## rock salt lanthanum monotelluride (110) surface, 13.6 Å thick film
rVV10 results
remark: doubtful
DOS within ~0.2 eV of EF: 0.741 states/eV per atom

## ordered W0.75Mo0.25Se1.5Te0.5 (P3m1), neutral tellurium on the selenium site (Te_Se) (site 3 of 6), 36-atom simulation cell
LDA results
calculated width of the largest electronic gap close to EF: 0.324 eV
calculated energy of the lowest unoccupied state relative to the highest occupied state: 0.324 eV

## CuLi2MoO8W (P1)
PW91 results
magnetic moment: 0.08 μB per atom

## ordered Cd0.25Zn0.75S0.5Se0.5 (11-20) surface (P3m1), 8.0 Å thick film
GGA-PBE results
electron affinity χ: 3.97 eV

## CaF6MgRb2 (Fm-3m)
GGA-PBE results
shear modulus (VRH average): 32.28 GPa
Hill Young's modulus EH: 81.08 GPa
highest Gamma-point phonon wavenumber of the calculated cell: 446.9 cm⁻¹
Poisson's ratio νH in the Hill approximation: 0.256
polycrystalline P-wave velocity: 5.210 km/s
transverse sound velocity vt of the polycrystalline aggregate: 2.985 km/s

## yttrium hypocarbide electride (R-3m)
SevenNet-l3i5 (machine-learned potential) results
average volume per atom: 23.1 Å³/atom
measured: volume 22.71 Å³/atom (diffraction)

## Ca3F8Pb (Pm-3m), substitutional sulfur on the fluorine site (S_F), 1-in-16 replacement
SevenNet-0 (machine-learned potential) results
substitutional energy: 5.59 eV

## Hf3CN2 (Immm), (010) surface, 6.9 Å film
revPBE results
work function φ: 2.35 eV

## GaLiO4Si (C2/m)
r²SCAN results
calculated width of the largest electronic gap close to EF: 4.370 eV
calculated energy of the lowest unoccupied state relative to the highest occupied state: 4.370 eV

## ordered GaSe0.5S0.5, sheet
HSE results
ionization potential: 6.51 eV

## ordered Hf0.5Zr0.5O2 (Cmmm)
GGA-PBE results
cell length a: 6.906 Å
b-axis lattice constant: 6.918 Å
length of lattice vector c: 3.251 Å

## Hf2N5NbTi2 (R3m)
r²SCAN results
cell length a: 3.117 Å
length of lattice vector c: 37.90 Å

## AgCuAl (Imm2), neutral Ag vacancy, 27-atom cell, from the pure elements
LDA results
remark: doubtful: it includes the strain energy of another functional's geometry
energy of formation: 1.34 eV

## MoO8Ta2, sheet
r2SCAN+D3(BJ) results
CBM effective mass: 1.19 m0

## calcium magnesium silicide (P-6m2)
vdW-DF-C09 results
remark: doubtful: it includes the strain energy of another functional's geometry
formation enthalpy: -0.31 eV per atom

## CdI2-type iron dibromide, sheet, 4-layer-thick film
rVV10 results
cleavage energy Ecl: 0.31 J m⁻²

## CdPbSeTe (R3m), substitutional antimony on the selenium site (Sb_Se), 1-in-7 replacement
GGA-PBEsol results
cell length a: 4.289 Å
length of lattice vector c: 20.80 Å
mean dopant-site bond length (CN = 6): 3.025 Å
volume change per atom: 0.745 %

## barium cuprate (Cmcm)
GGA-PBEsol results
DOS within ~0.4 eV of EF: 0.181 states/eV per atom

## IrLaSi3 (100) surface (I4mm), 6.4 Å thick film
r²SCAN results
work function φ: 4.03 eV

## rutile manganous fluoride, neutral vacant manganese site (Vac_Mn), 24-atom simulation cell
PBE0 results
remark: doubtful
calculated width of the largest electronic gap close to EF: 1.375 eV
measured: undoped MnF2 (rutile, P42/mnm): band gap 9.0 eV

## HfRh3 (Pm-3m)
PET-OMat-S (machine-learned potential) results
average volume per atom: 15.3 Å³/atom
measured: volume 14.96 Å³/atom (diffraction)

## IrPd (11-20) surface (R-3m), 6.8 Å thick film
r²SCAN results
DOS within ~0.2 eV of EF: 1.596 states/eV per atom

## TaNbC (P3m1), (11-20) surface, 4.7 Å film
MACE-MPA-0 (machine-learned potential) results
γ_surf: 2.94 J m⁻²

## HfTiN2 (P-6m2)
GGA-PBEsol results
Debye characteristic temperature from elastic data: 601.1 K